Simulation summary

Calculations on 2H-indium monoarsenide with HSE06 yield a theoretical direct gap Eg,dir of 0.472 eV. When InAs (wurtzite, P63mc) is measured, the band gap is 0.44 eV (nanostructure, 300 K, polarized photocurrent spectroscopy).
With HSE06, we obtain for TiRuTe (space group F-43m, no. 216) a theoretical direct gap Eg,dir of 2.037 eV.
With PBEsol, we obtain for B1 lead monoselenide a theoretical direct gap Eg,dir of 0.335 eV. Experiment gives PbSe (Fm-3m) a smallest direct gap of 0.29 eV (rocksalt, 300 K).
Calculations on YLuAl2O6 (space group P-3m1, no. 164) ((0001) plane strained biaxially by -2.4%) with HSE06@PBE yield a theoretical direct gap Eg,dir of 6.162 eV.